First-principles data

| crystal | functional | volume [Å³ per atom] | lab value |
|---|---|---|---|
| 2H-gallium(III) arsenide | PET-OMAD-S (machine-learned potential) | 22.7 | GaAs (F-43m): volume = 22.59 Å³/atom (diffraction) |